Calculated properties

crystal	symmetry	lab value	theory	result
Ca5MgGa6	Immm	-	r²SCAN	absorption of a small sphere in water (400 to 700 nm) 22 μm²/μm³; absorption of a small sphere in water (700 to 1350 nm) 3.8 μm²/μm³
Na4Ce2Br9	P-3c1	-	r2SCAN+U	magnetisation 0.071 T
C2H4N2O4	P-1	volume 9.93 Å³/atom (100 K, diffraction)	r2SCAN+rVV10	volume 9.3 Å³/atom
Ba4AgGaS6	P21/c	-	r2SCAN+rVV10	volume 27.0 Å³/atom
FeCoB2	Pmc21	-	r²SCAN	shear modulus 155 GPa; Young's modulus 392 GPa; Poisson ratio 0.27; density 7.27 g/cm³; hydrostatic bulk modulus 276 GPa; universal anisotropy index 0.29
C4H6CuN3	I-42d	-	r2SCAN+rVV10 shifted to the HSE06 gap	refractive index at long wavelengths 1.82; electronic permittivity 3.30; refractive index at 589 nm 1.86; birefringence at long wavelengths 0.053; birefringence at 589 nm 0.066; Abbe number 23
Y3Pd2Ge4	C2/m	-	r²SCAN	wavelength (dip in reflectance) 450 nm; reflectance (dip in reflectance) 38 %
SrPtSn2	Cmcm	-	r²SCAN	wavelength (dip in reflectance) 620 nm; reflectance (dip in reflectance) 42 %